Simulation summary

Within PBEsol, In_Sn in zinc-blende SnGe (1-in-16 replacement) is found to have a lattice constant a of 6.113 Å, a mean distance from the doped site to its 4 nearest neighbours of 2.622 Å and a change in volume per atom of -0.164 %.
Within PBE, a (0001) slab of Fe-Co compound Fe3Co2 (thickness ≈ 8 Å, indexed as {111} in the underlying cubic cell) is found to have a lattice constant a of 4.019 Å, a mean distance to the nearest neighbour of 2.365 Å and a height between the outermost atoms of 7.017 Å.
rhombohedral CaB2SnO6 (R-3, #148) was studied in PBEsol, where its lattice constant a equals 4.877 Å, its lattice constant c equals 16.06 Å, its density equals 4.163 g/cm³, its mean distance to the nearest neighbour equals 1.549 Å and its mean distance from B to its 3 nearest neighbours equals 1.383 Å. Measurements on it find a = 4.86, c = 15.95 Å and a density of 4.2 g/cm³ (nordenskioldine, dolomite type, measured specific gravity).
Within PBEsol, trigonal In3P2As (P3m1, #156) is found to have a lattice constant a of 4.206 Å and a lattice constant c of 10.30 Å.
Within PBE+D3(BJ), GaTe (R3m) is found to have a lattice constant a of 4.081 Å, a lattice constant c of 24.79 Å, a density of 5.499 g/cm³, a mean distance to the nearest neighbour of 2.563 Å and a mean spacing of the layers of 8.264 Å. Experiment gives GaTe (monoclinic, C2/m) a density of 5.44 g/cm³.
Si_Ga (next to 1 As and 3 Sb) in CuPt-ordered Ga2AsSb (R3m, #160) (1-in-14 replacement) was studied in PBE, where its lattice constant a equals 4.248 Å, its lattice constant c equals 20.72 Å, its mean distance from the doped site to its 4 nearest neighbours equals 2.557 Å and its change in volume per atom equals 0.477 %.
Fe_Ru in FeSi-type RuSi (P213, #198) (3.12% Fe doping) was studied in PBE, where its lattice constant a equals 4.728 Å, its mean distance from the doped site to its 13 nearest neighbours equals 2.668 Å and its change in volume per atom equals -0.519 %.
Within PBEsol, Sb_Sn (next to 3 Au, 2 Pd and 2 Sn) in monoclinic In-Pd-Au-Sn compound InPdAu3Sn3 (Pm, #6) (8.33% Sb doping) (remark: doubtful: the cells may differ in a second way, such as a distortion that only some of them made, so their differences needn't come from the stated change) is found to have a lattice constant a of 5.427 Å, a lattice constant b of 4.343 Å, a lattice constant c of 14.55 Å, a mean distance from the doped site to its 7 nearest neighbours of 2.900 Å and a change in volume per atom of -0.456 %.
3R-MoS2 was studied in rVV10, where its lattice constant a equals 3.217 Å, its lattice constant c equals 18.48 Å, its density equals 4.813 g/cm³, its mean distance to the nearest neighbour equals 2.435 Å and its mean spacing of the layers equals 6.160 Å. As measured, it has a = 3.166 Å (3R-MoS2 type) and a density of 5.0098 g/cm³ (3R, single crystal).
Se_N (next to 2 In and 4 Sc) in monoclinic scandium indium nitride Sc4InN5 (C2/m, #12) (1-in-15 replacement) was studied in PBE, where its lattice constant a equals 10.80 Å, its lattice constant b equals 3.267 Å, its lattice constant c equals 8.033 Å, its mean distance from the doped site to its 6 nearest neighbours equals 2.546 Å and its change in volume per atom equals 4.940 %.
Within PBE, cubic Ca3PI3 (Pm-3m, #221) is found to have a lattice constant a of 6.207 Å.
rhombohedral KSbO3 (R-3, #148) was studied in r2SCAN, where its lattice constant a equals 5.397 Å, its lattice constant c equals 18.30 Å, its density equals 4.506 g/cm³, its mean distance to the nearest neighbour equals 2.117 Å and its shortest distance between two atoms equals 1.998 Å. When it is measured, a = 5.361, c = 18.211 Å (diffraction).
Within r2SCAN, Bi_Si (site 4 of 4) in monoclinic titanium palladium silicide Ti3PdSi4 (Pm, #6) (12.5% Bi doping) is found to have a lattice constant a of 5.071 Å, a lattice constant b of 3.655 Å, a lattice constant c of 6.967 Å, a mean distance from the doped site to its 9 nearest neighbours of 2.910 Å and a change in volume per atom of 8.403 %.
HfZrN (Pmn21) was studied in r2SCAN, where its lattice constant a equals 3.268 Å, its lattice constant b equals 5.465 Å and its lattice constant c equals 5.284 Å.
Within PBEsol, In_Si (site 3 of 6) in monoclinic Ge2Si3 (Cm, #8) (1-in-18 replacement) is found to have a lattice constant a of 13.07 Å, a lattice constant b of 3.928 Å, a lattice constant c of 9.632 Å, a mean distance from the doped site to its 4 nearest neighbours of 2.543 Å and a change in volume per atom of 1.829 %.
Within PBE+D3(BJ), P substituting for Se (site 1 of 4) in TaWS2Se2 (P3m1) (1 in 12) is found to have a lattice constant a of 3.281 Å, a lattice constant c of 24.76 Å, a mean distance from the doped site to its 3 nearest neighbours of 2.436 Å and a change in volume per atom of -0.370 %.
cubic SrTiO3 (Pm-3m, #221) was studied in PBEsol, where its lattice constant a equals 3.896 Å, its density equals 5.152 g/cm³, its mean distance to the nearest neighbour equals 2.109 Å and its mean distance from Sr to its 12 nearest neighbours equals 2.755 Å. Measurements on SrTiO3 (Pm-3m) find a = 3.9 Å (cubic perovskite, ceramic, 298 K, powder XRD) and a density of 5.1 g/cm³.
Within PBEsol, Pb_Ga (site 1 of 3) in trigonal indium gallium nitride InGa3N4 (P3m1, #156) (1-in-12 replacement) is found to have a lattice constant a of 3.300 Å, a lattice constant c of 10.84 Å, a mean distance from the doped site to its 4 nearest neighbours of 2.207 Å and a change in volume per atom of 3.481 %.
Within PBEsol, C_N in rhombohedral calcium nitride Ca2N (R-3m, #166) (8.33% C doping) is found to have a lattice constant a of 3.580 Å, a lattice constant c of 19.11 Å, a mean distance from the doped site to its 6 nearest neighbours of 2.453 Å and a change in volume per atom of 1.587 %.
Within PBE, Mg_Li (site 1 of 2) in rhombohedral lithium tantalum niobium oxide Li2TaNbO6 (R3, #146) (1-in-8 replacement) is found to have a lattice constant a of 5.202 Å, a lattice constant c of 13.98 Å, a mean distance from the doped site to its 6 nearest neighbours of 2.128 Å and a change in volume per atom of 0.635 %.
rhombohedral ZrWCO (R3m, #160) was studied in PBEsol, where its lattice constant a equals 3.135 Å and its lattice constant c equals 16.41 Å.
orthorhombic InAlPAs (Pmm2, #25) was studied in LDA, where its lattice constant a equals 4.033 Å, its lattice constant b equals 4.057 Å and its lattice constant c equals 5.711 Å.
Within LDA, a two-dimensional structure of Hf3TaS3Se5 is found to have a lattice constant a of 3.553 Å, a lattice constant b of 12.32 Å and a height between the outermost atoms of 3.271 Å.
rhombohedral thallium oxide Tl2O (R-3m, #166) was studied in PBE+D3(BJ), where its lattice constant a equals 3.575 Å, its lattice constant c equals 37.49 Å, its density equals 10.20 g/cm³, its mean distance to the nearest neighbour equals 2.556 Å and its mean spacing of the layers equals 6.249 Å. In experiments on it, a = 3.516, c = 37.67 Å (trigonal) and the density is 10.45 g/cm³.
Within PBE, monoclinic SiGe (Pm, #6) is found to have a lattice constant a of 6.878 Å, a lattice constant b of 3.971 Å and a lattice constant c of 9.704 Å.
Within PBE, Mg_Bi in tetragonal Na-Y-Bi compound NaYBi (I4/mmm, #139) (25% Mg doping) is found to have a lattice constant a of 4.456 Å, a lattice constant c of 17.92 Å, a mean distance from the doped site to its 9 nearest neighbours of 3.271 Å and a change in volume per atom of 0.429 %.
Within PBEsol, Zn substituting for B in PbB2GeO6 (R-3) (1 in 8) is found to have a lattice constant a of 4.849 Å, a lattice constant c of 16.55 Å, a mean distance from the doped site to its 3 nearest neighbours of 1.930 Å and a change in volume per atom of 1.837 %.
monoclinic gallium aluminum antimonide GaAl2Sb3 (Cm, #8) was studied in PBEsol, where its lattice constant a equals 7.532 Å, its lattice constant b equals 13.05 Å, its lattice constant c equals 7.533 Å, its density equals 4.653 g/cm³, its mean distance to the nearest neighbour equals 2.657 Å and its β of the conventional cell equals 109.4 °.
tetragonal tantalum silicide Ta2Si (I4/mcm, #140) was studied in PBE, where its lattice constant a equals 6.193 Å and its lattice constant c equals 5.085 Å. As measured, Ta2Si (I4/mcm) has a = 6.1 Å (tetragonal).
Within PBE, orthorhombic Al-Cu compound Al2Cu (Immm, #71) is found to have a lattice constant a of 2.814 Å, a lattice constant b of 3.805 Å, a lattice constant c of 8.282 Å, a density of 4.401 g/cm³, a mean distance to the nearest neighbour of 2.703 Å and a shortest distance between two atoms of 2.693 Å. Measurements on Al2Cu (θ, tetragonal, I4/mcm) find a density of 4.34 g/cm³.
rhombohedral SnSiC2 (R3m, #160) was studied in PBEsol, where its lattice constant a equals 3.323 Å, its lattice constant c equals 16.38 Å, its density equals 5.435 g/cm³, its mean distance to the nearest neighbour equals 1.951 Å and its mean distance from Sn to its 4 nearest neighbours equals 2.120 Å.
Hg substituting for Ga in Cu2InGaO4 (P-3m1) (1 in 4) was studied in PBEsol, where its lattice constant a equals 3.212 Å, its lattice constant c equals 11.50 Å, its mean distance from the doped site to its 6 nearest neighbours equals 2.300 Å and its change in volume per atom equals 4.449 %.